DFT results

SrTb2Fe6As6 (space group Immm) / PBE / formation energy -0.58 eV/atom
monoclinic Al1 Ga2 N4 Y1 (space group Pm) / MACE-MPA-0 (machine-learned potential) / formation energy -0.92 eV/atom
monoclinic Cd1 O6 Si2 Sn1 (space group C2/c) / LDA (remark: doubtful: it includes the strain energy of another functional's geometry) / formation energy -2.36 eV/atom
orthorhombic ordered Sr0.5Ca0.5O (space group Pnma) / PBEsol / formation energy -2.84 eV/atom
SnGe (space group I-4m2) / r²SCAN (remark: doubtful: it includes the strain energy of another functional's geometry) / formation energy 0.27 eV/atom
fluorite-type cobalt disilicide (space group Fm-3m) / PBE / formation energy -0.45 eV/atom [observed: formation enthalpy = -102.9 kJ/mol]
rhombohedral As2 Mg1 Rh1 (space group R3m) / PET-OMat-S (machine-learned potential) / formation energy -0.08 eV/atom
PbTi2NbO6 (space group P4/mmm) / MACE-MPA-0 (machine-learned potential) / formation energy -2.20 eV/atom
SnCSi2O8 (space group Imm2) / PBEsol / formation energy -1.81 eV/atom
rhombohedral In8 S1 Se6 Te1 (space group R3m) / PBEsol+D3(BJ) (remark: doubtful: it includes the strain energy of another functional's geometry) / formation energy -0.44 eV/atom
cubic nickel cobalt sulfide (space group Fd-3m) / optB86b-vdW (remark: doubtful: it includes the strain energy of another functional's geometry) / formation energy -0.64 eV/atom
RuFe2Pt (space group P4/mmm) / PET-OMat-S (machine-learned potential) / formation energy 0.01 eV/atom
ReCoNiAl (space group P4mm) / SevenNet-l3i5 (machine-learned potential) / formation energy -0.18 eV/atom
triclinic GST (space group P1), P1 site ordering, fraction of unlike pairs = 56% / PBE / formation energy -0.08 eV/atom [observed: Ge2Sb2Te5 (layered tetradymite-like, P-3m1): formation enthalpy = -96.16 kJ/mol (298 K, silver-saturated, extrapolated from 455-505 K, EMF of galvanic cells)]
orthorhombic ordered Hf0.75Ti0.25Se2 (space group Pmm2) / r2SCAN+D3(BJ) (remark: doubtful: it relaxed to a cell whose proportions differ from the given one's by over 8%) / formation energy -1.34 eV/atom
monoclinic As1 Ga4 N3 (space group Cm) / LAK (remark: doubtful: it includes the strain energy of another functional's geometry) / formation energy -0.30 eV/atom
orthorhombic Hf3 Si8 V1 (space group C222) / PET-OMat-S (machine-learned potential) / formation energy -0.44 eV/atom
trigonal titanium disulfide (space group P-3m1) / PET-OMAD-S (machine-learned potential) (remark: doubtful: it includes the strain energy of another functional's geometry) / formation energy -1.36 eV/atom [observed: formation enthalpy = -407 kJ/mol (powder, thermochemical tables of Kubaschewski et al.)]
monoclinic Bi1 Sb3 Se1 Te5 (space group Cm) / PBE+D3(BJ) / formation energy -0.13 eV/atom
orthorhombic nickel monosilicide (space group Pmmn) / LAK (remark: doubtful: it includes the strain energy of another functional's geometry) / formation energy -0.29 eV/atom [observed: NiSi (Pnma): formation enthalpy = -89.6 kJ/mol (298 K)]
TiSiO4 (space group P-421m) / LDA (remark: doubtful: it includes the strain energy of another functional's geometry) / formation energy -3.26 eV/atom
trigonal Ga5 In1 N6 (space group P3m1) / PET-MAD-S 1.6 (machine-learned potential) / formation energy -0.54 eV/atom
hexagonal Ga1 Ni3 Zr2 (space group P63/mmc) / PBE / formation energy -0.52 eV/atom
monoclinic Ge1 O8 Si2 Sn1 (space group C2) / PW91 / formation energy -1.97 eV/atom
Cd5Sn (space group R32) / revPBE / formation energy 0.04 eV/atom
rhombohedral Al1 Ga1 Lu2 O6 (space group R3) / MS2 (remark: doubtful: it includes the strain energy of another functional's geometry) / formation energy -2.94 eV/atom
ZrHfS4 (space group P-6m2) / PBE+D3(BJ) / formation energy -1.49 eV/atom
trigonal B1 P2 Sb1 (space group P3m1) / LDA (remark: doubtful: it includes the strain energy of another functional's geometry) / formation energy 0.24 eV/atom
tetragonal Li2 Nb1 O6 V1 (space group P4/m) / PBEsol / formation energy -2.39 eV/atom
monoclinic Bi2 Sc2 Se3 Te3 (space group Cm) / PET-OMat-S+D3(BJ) (machine-learned potential) / formation energy -0.75 eV/atom
rhombohedral C3 Nb4 (space group R3m) / PBE / formation energy -0.55 eV/atom
orthorhombic Ba1 Ca1 Hf2 O6 (space group Pmm2) / revPBE (remark: doubtful: it includes the strain energy of another functional's geometry) / formation energy -3.08 eV/atom